First-principles data

compound, symmetry, case, method, remark, result, experiment
Pt1 Se3 Te1 Zr1, Pm, +0.75% uniaxial strain along [001], r²SCAN+rVV10, -, D(E) averaged from about 0.2 eV below to about 0.2 eV above EF 0.128 states/eV per atom; strain-induced change in total energy 0.335 meV/atom; axial stress under uniaxial loading (tensile positive) 0.599 GPa, -
Cl1 Pr1 S1, P4/nmm, +3.6% shear strain between [110] and [001], r2SCAN, -, largest on-site spin moment 1.870 Bohr magnetons; stress in shear 1.130 GPa, -
P1 Zn1 Zr3, Cmcm, -, PBEsol, -, density ρ 6.405 g/cm³; mean nearest-neighbour distance 2.574 Å; length of lattice vector a 3.914 Å; lattice parameter b 10.25 Å; length of lattice vector c 9.564 Å; mean distance between the zinc site and the 8 closest atoms 2.891 Å, -
Co1 Ni1 Ru1 V1, Pmmm, on the lattice of VRuCoPt, PET-OMat-S (machine-learned potential), -, incompressibility 168 GPa, -
BiTe2, C2/m, -, r2SCAN, -, mean distance between the bismuth site and the 5 closest atoms 3.123 Å, -
Al4 Ga1 Si1 Y2, Amm2, -0.75% biaxial strain in the (001) plane, r2SCAN, -, mean atomic volume 18.9 A^3/atom, -
K1 Nb3 O9 Rb2, P3m1, at 3 GPa, PET-OMat-S+D3(BJ) (machine-learned potential), -, mean atomic volume 13.4 A^3/atom, -
B3 Zr2, Cmcm, +1% uniaxial strain along [001], r2SCAN, -, mean atomic volume 11.6 A^3/atom, -
C9H4Cl3IO, P-1, at 3 GPa, rVV10, -, mean atomic volume 12.8 A^3/atom, "C9H4Cl3IO (P-1) at ambient pressure: volume 15.76 Å³/atom (296 K, diffraction)"
Mg2TiSiN4, Pm, -, HSE06, -, mean atomic volume 11.4 A^3/atom, -
Co1 Sn4, P4/nbm, -, MS-PBEl, doubtful, D(E) averaged from about 0.2 eV below to about 0.2 eV above EF 0.349 states/eV per atom, -
Co4 Cu1 Pd1, P-6, "+1.6% uniaxial strain along [11-20], other dimensions held", EAM (force field), -, strain-induced change in total energy 2.154 meV/atom; axial stress under uniaxial loading (tensile positive) 3.560 GPa, -
Fe2SnSi, P4/mmm, -, RPA@PBEsol, doubtful: it includes the strain energy of another functional's geometry, formation energy from the elements 0.05 eV atom⁻¹, -
cubic antiperovskite Ca3GeO, Pm-3m, +1% biaxial strain in the (001) plane, r2SCAN, doubtful, median of the optical transition energies 2.335 eV, -
B2 Ca1 Se6 Y1, R-3, -, HSE06, doubtful: it includes the strain energy of another functional's geometry, formation energy from the elements -0.87 eV atom⁻¹, -
S2 Sc3, R-3m, -, PET-OMAD-S (machine-learned potential), -, formation energy from the elements -1.63 eV atom⁻¹, -
Ga5 In2 P1 Sb6, R3m, on the lattice of In2Ga5PAs6, PBEsol, -, D(E) averaged from about 0.4 eV below to about 0.4 eV above EF 0.089 states/eV per atom, -
K2 Mn1 Se2, Ibam, -, r²SCAN+rVV10, not the ground state, largest on-site spin moment 4.427 Bohr magnetons, -
Cu2 Nb1, P6/mmm, -, LDA, -, formation energy from the elements -0.04 eV atom⁻¹, -
kyanite (Al2SiO5), -, -, r2SCAN, -, harmonic mean of the directional hole effective masses 2.407 m_e, -
Ca1 O3 Pt1, Cmcm, -, r2SCAN, -, elastic-constant Debye temperature TD 461.0 K, -
Pd7 Ta1, I4/mmm, -, mBEEF, -, D(E) averaged from about 0.2 eV below to about 0.2 eV above EF 0.426 states/eV per atom, -
RbNiO6I, P312, -, PBEsol, -, formation energy from the elements -0.87 eV atom⁻¹, -
Mg4Hg2STe5, P3m1, at 3 GPa, TM, -, D(E) averaged from about 0.4 eV below to about 0.4 eV above EF 0.261 states/eV per atom, -
Hg1 O5 Pb4, I4/m, -, LDA, doubtful: it includes the strain energy of another functional's geometry, formation energy from the elements -1.11 eV atom⁻¹, -
Ga1 In1 P2, Pmm2, -, PBEsol, -, D(E) averaged from about 0.2 eV below to about 0.2 eV above EF 0.356 states/eV per atom; average band velocity magnitude at EF 10.21 10⁵ m/s, -
B2 MnNi, Pm-3m, -, PBEsol, -, density ρ 7.989 g/cm³; mean nearest-neighbour distance 2.485 Å; length of lattice vector a 2.869 Å; mean distance between the nickel site and the 8 closest atoms 2.485 Å, a = 2.98 Å (diffraction)
Ag5 Zn2, I4/mmm, -, HSE06, -, theoretical Eg 0.00 eV, -
Au2 Cu1, Fmmm, I4mm order, RPA@r²SCAN, -, energy relative to the I4/mmm ordering -3.015 meV/atom, -
Ge1 S3 Sr2, C2/c, on the lattice of Sr2SnS3, r2SCAN, -, electron effective mass 0.77 m_e, -
HfS2, Pca21, -, r2SCAN, -, formation energy from the elements -1.68 eV atom⁻¹, -
In4Se3, Pnnm, +3.6% shear strain between [010] and [001], HSE06, -, theoretical Eg 0.74 eV, unstrained In4Se3 (Pnnm): band gap 0.65 eV (approximate)